Calculated properties

Experiment gives Cu2O (Pn-3m) a band gap of 2.2 eV (0 K). With DD-r²SCANH with spin-orbit coupling, we obtain for cuprite (Cu₂O) a theoretical energy gap of 1.69 eV.
Calculations on krautite (MnHAsO₄·H₂O) with r²SCAN+U+rVV10 yield a cell volume per atom of 10.5 Å³ per atom.
With r2SCAN, we obtain for the (001) surface of Cu2CdSiTeSe3 (Cm) (remark: may be polar) a surface energy of 0.68 J/m².
With r²SCAN+rVV10, we obtain for Sc₄Ir₇Ga₆ (Im3̄m) a ΔEf of -0.81 eV/atom.
Calculations on Ti4Ga2AlGe5 (I-4m2) with r2SCAN yield a magnetic moment per atom of 0.00 μ_B/atom.
Calculations on BiScSe3 (Pnma) with r²SCAN+rVV10 yield a mass density of 6.15 g/cm^3, an energy relative to the most stable decomposition products of 17 meV per atom and an atomisation energy per atom of 4.16 eV/atom.
With r2SCAN, we obtain for La6Ir3Pd (P21/m) a mass density of 8.55 g/cm^3, an energy relative to the most stable decomposition products of 2 meV per atom, an atomisation energy per atom of 5.65 eV/atom and an electronic density of states at the Fermi level N(EF) of 0.63 per eV per atom.
When PtAl2 (Fm-3m) is measured, the formation enthalpy is -252 kJ/mol, or -0.8706 eV/atom (quoted from the de Boer and Pretorius compilations). Calculations on fluorite-type PtAl₂ with r²SCAN+rVV10 yield a ΔEf of -0.93 eV/atom.